monoclinic CaGeI₄ in C2/m | r2SCAN + spin-orbit coupling | SOC-corrected r2SCAN band gap: 2.50 eV
monoclinic Au₂Ga₂Se₃S in C2 | r2SCAN + spin-orbit coupling | SOC-corrected r2SCAN band gap: 1.60 eV
monoclinic C₂H₁₆B₉N in P2₁ | r2SCAN + spin-orbit coupling | SOC-corrected r2SCAN band gap: 3.85 eV
Ag6Br5F in P3m1 | r2SCAN + spin-orbit coupling | SOC-corrected r2SCAN band gap: 0.81 eV
C8H8Cl2O4S in P-1 | r2SCAN + spin-orbit coupling | SOC-corrected r2SCAN band gap: 3.27 eV
LTA-type zeolite SiO₂ | r2SCAN + spin-orbit coupling | SOC-corrected r2SCAN band gap: 6.37 eV; vs experiment: SiO2 (quartz, P3121): band gap = 9.0 eV (approximate)
orthorhombic CaSn₂O₄ in Imma | r2SCAN + spin-orbit coupling | SOC-corrected r2SCAN band gap: 1.83 eV
ZnPo in P63mc | r2SCAN + spin-orbit coupling | SOC-corrected r2SCAN band gap: 0.00 eV
orthorhombic Rb₂CdH₄ in Pnma | r2SCAN + spin-orbit coupling | SOC-corrected r2SCAN band gap: 4.34 eV
C5H8N2O2 in Pnma | r2SCAN + spin-orbit coupling | SOC-corrected r2SCAN band gap: 2.94 eV
orthorhombic Rb₂NaZnCl₅ in Cmc2₁ | r2SCAN + spin-orbit coupling | SOC-corrected r2SCAN band gap: 3.80 eV
tetragonal LaVO₄ in I4₁/a | r2SCAN + spin-orbit coupling | SOC-corrected r2SCAN band gap: 3.51 eV; vs experiment: LaVO4 (P21/c): optical gap = 3.4 eV (roughly, from a Tauc plot that assumes an indirect gap, at room temperature, by diffuse reflectance, on a polycrystal)
monoclinic Ta(NH₃)₃F₅ in P2₁/c | r2SCAN + spin-orbit coupling | SOC-corrected r2SCAN band gap: 5.38 eV
monoclinic Tl₂CS₃ in C2/c | r2SCAN + spin-orbit coupling | SOC-corrected r2SCAN band gap: 1.63 eV
triclinic C₁₂H₁₅ClN₄O₇ in P-1 | r2SCAN + spin-orbit coupling | SOC-corrected r2SCAN band gap: 1.58 eV
Na3PaGe2Se6 in C2/m | r2SCAN + spin-orbit coupling | SOC-corrected r2SCAN band gap: 1.10 eV
Ga2(SeO3)3 in P63/m | r2SCAN + spin-orbit coupling | SOC-corrected r2SCAN band gap: 4.63 eV
monoclinic NaSr₂AlAs₃ in C2/m | r2SCAN + spin-orbit coupling | SOC-corrected r2SCAN band gap: 0.25 eV
orthorhombic Tl₂HgCl₃F in Immm | r2SCAN + spin-orbit coupling | SOC-corrected r2SCAN band gap: 1.80 eV
orthorhombic Sr₂CdZrS₅ in Cmc2₁ | r2SCAN + spin-orbit coupling | SOC-corrected r2SCAN band gap: 1.42 eV
monoclinic Sr₃Ta₂O₈ in C2/c | r2SCAN + spin-orbit coupling | SOC-corrected r2SCAN band gap: 4.44 eV
cubic Cs₂PCl₇ in Fm-3m | r2SCAN + spin-orbit coupling | SOC-corrected r2SCAN band gap: 1.26 eV
triclinic C₇H₁₅NO₁₀Zn in P-1 | r2SCAN + spin-orbit coupling | SOC-corrected r2SCAN band gap: 3.40 eV
rhombohedral Ra₂AsCl in R-3m | r2SCAN + spin-orbit coupling | SOC-corrected r2SCAN band gap: 1.31 eV
cubic Tl₃TaS₄ in I-43m | r2SCAN + spin-orbit coupling | SOC-corrected r2SCAN band gap: 2.28 eV; vs experiment: band gap = 2.6 eV
SrPbZn2O2S2 in P3m1 | r2SCAN + spin-orbit coupling | SOC-corrected r2SCAN band gap: 2.58 eV
orthorhombic Rb₂InP in Amm2 | r2SCAN + spin-orbit coupling | SOC-corrected r2SCAN band gap: 0.38 eV
trigonal AlSiAsS in P3m1 | r2SCAN + spin-orbit coupling | SOC-corrected r2SCAN band gap: 1.37 eV
cubic LiZrNiAl in F-43m | r2SCAN + spin-orbit coupling | SOC-corrected r2SCAN band gap: 0.83 eV
triclinic C₁₅H₁₆O₅ in P-1 | r2SCAN + spin-orbit coupling | SOC-corrected r2SCAN band gap: 2.73 eV
trigonal NaInThBr₆ in P-31c | r2SCAN + spin-orbit coupling | SOC-corrected r2SCAN band gap: 2.86 eV
Zn2O(SO4) in C2/m | r2SCAN + spin-orbit coupling | SOC-corrected r2SCAN band gap: 3.96 eV